Task: estimate the PBEsol result for CoB (space group #62).
Answer: bulk modulus 332 GPa

Task: estimate the PET-OMAD-S (machine-learned potential) result for LaAgSb₂ (space group #129) (under 4 GPa).
Answer: bulk modulus 81 GPa
As measured, LaAgSb2 (P4/nmm) at ambient pressure has a bulk modulus of 74 GPa (powder, synchrotron XRD in a diamond anvil cell).

Q: What does PBEsol give for Sc₂Ge (space group #194)?
A: The bulk modulus is 87 GPa.

Q: What does PBEsol give for zinc-blende BeSe (space group #216) (under 8 GPa)?
A: The bulk modulus is 110 GPa.
Experiment gives BeSe (zinc blende (B3), F-43m) at ambient pressure a bulk modulus of 92.2 GPa (powder, 300 K).

Q: What does PET-OMAD-S (machine-learned potential) give for rhombohedral Bi (under 2 GPa)?
A: The bulk modulus is 45 GPa.
Measurements on Bi (I, R-3m) at ambient pressure find a bulk modulus of 31.5 GPa.

Task: estimate the PET-OMAD-S (machine-learned potential) result for C15 LuAl₂.
Answer: bulk modulus 85 GPa

Q: What does PBEsol give for BN (space group #216)?
A: The bulk modulus is 386 GPa.
Measurements on it find a bulk modulus of 400 GPa (zinc blende, Brillouin scattering).

Q: What does PBEsol give for zinc-blende InSb (space group F-43m)?
A: The bulk modulus is 43 GPa.
As measured, InSb (F-43m) has a bulk modulus of 46 GPa (zincblende).

Task: estimate the PBEsol result for cubic Laves phase LaMg₂.
Answer: bulk modulus 38 GPa

Task: estimate the PET-OMAD-S (machine-learned potential) result for LaPb3Te4 (space group Pm-3m).
Answer: bulk modulus 46 GPa

Q: What does PET-OMAD-S (machine-learned potential) give for Mg8Pb3Ge (space group Pm-3m)?
A: The bulk modulus is 35 GPa.

Task: estimate the PBEsol result for ScInN₂ (space group #115) ((001)-plane biaxial strain: -0.5%).
Answer: bulk modulus 143 GPa